Computed values

formula & symmetry & case & experiment & functional & remark & result \\
\hline
MoNbO$_5$ & No. 38 & -2.4% (001) biaxial strain & - & PBEsol & - & volume 13 Å³ per atom \\
SnGeSeTe & Pmn21 & +3% biaxial strain in the (010) plane & - & vdW-DF-C09 & - & mean electron mass 0.30 electron masses \\
RuMnAs & No. 189 & -3% biaxial strain parallel to (0001), zero out-of-plane strain & - & PBE & doubtful & energy relative to the unstrained cell 36.19 meV/atom \\
WAs & No. 186 & - & - & WC & - & density of states within about 0.2 eV of the Fermi level 0.995 states/eV per atom \\
orthorhombic La$_{2}$ScTa & Pmm2 & - & - & LDA & - & volume 24 Å³ per atom \\
GaInAsN & R3m & - & - & PET-MAD-S 1.6 (machine-learned potential) & - & shear modulus (Hill average) 22.51 GPa; Young's modulus (Hill average) 61.61 GPa; elastic constant C11 88.59 GPa; elastic constant C12 58.10 GPa; elastic constant C13 68.33 GPa; elastic constant C33 180.2 GPa \\
NaScF$_4$ & No. 166 & ε_[0001] = +2.4%, uniaxial & - & vdW-DF-cx & - & calculated band gap 6.1 eV \\
HgCd$_4$Se$_2$Te$_3$ & No. 44 & +1% biaxial strain parallel to (100), zero out-of-plane strain & - & Stillinger-Weber (force field) & - & energy relative to the unstrained cell 2.046 meV/atom; mean in-plane stress, positive in tension 1.042 GPa \\
Sn$_2$CGe & No. 156 & - & - & MACE-MPA-0 (machine-learned potential) & - & bulk modulus 65 GPa \\
Mn$_4$Mg$_3$O$_7$ & No. 71 & - & - & PBEsol & - & net moment 1.3 μB per atom \\
AlNi$_4$Ce & No. 65 & same cell size and shape as CeNi$_4$Si & - & rSCAN & doubtful & density of states within about 0.2 eV of the Fermi level 0.927 states/eV per atom \\
ordered Sc$_{0.5}$Al$_{0.5}$N & No. 12 & - & - & PET-OMAD-S (machine-learned potential) & - & energy of formation -1.6 eV per atom \\
2H-WSe$_2$ & - & -1% (0001) biaxial strain & - & GLLB-SC & - & mean electron mass 0.43 electron masses \\
δ-MoN & No. 186 & +1.5% (0001) biaxial strain & - & r2SCAN & - & strain normal to the (0001) plane -0.904 % \\
BiLi$_3$ & No. 194 & ε_[0001] = -2.4%, uniaxial & - & PBE & doubtful & mean electronic relative permittivity 10.11; long-wavelength refractive index (mean over directions) 3.180 \\
ordered Cd$_{0.8}$Mg$_{0.2}$Te & No. 160 & - & - & PET-MAD-S 1.6 (machine-learned potential) & - & lowest optical phonon at the zone centre (negative if imaginary) 16.88 cm⁻¹ \\
rock-salt LaS & No. 225 & - & - & LDA & - & density of states within about 0.2 eV of the Fermi level 0.537 states/eV per atom; mean Fermi velocity 7.317 10⁵ m/s; shear modulus (Hill average) 44.35 GPa; Young's modulus (Hill average) 115.2 GPa; elastic constant C11 235.6 GPa; elastic constant C12 25.70 GPa \\
HfGeSi$_2$O$_8$ & No. 156 & - & - & MACE-MPA-0 (machine-learned potential) & without LO-TO splitting & top optical phonon 1139 cm⁻¹ \\
hexagonal MoP & - & - & volume = 14.35 Å³/atom (diffraction) & PBE & - & volume 15 Å³ per atom \\
simple cubic Se & - & under 4.5 GPa & - & PBE+D3(BJ) & - & density of states within about 0.2 eV of the Fermi level 0.450 states/eV per atom; mean Fermi velocity 16.88 10⁵ m/s \\
Li2Ta2O3Te3 & R3 & - & - & PBE & doubtful: it includes the strain energy of another functional's geometry & energy of formation -1.2 eV per atom \\
C40 TaSi2 & P6422 & - & volume = 14.47 Å³/atom (diffraction) & r2SCAN & - & volume 14 Å³ per atom \\
VCrO$_3$ & No. 155 & - & - & PBE0 & - & largest spin moment on one atom 2.840 μB \\
ordered PbS$_{0.5}$Se$_{0.5}$ & - & sheet, ε$_{biax}$ = +0.5% in plane & - & HSE06 & doubtful & ionization potential 4.6 eV \\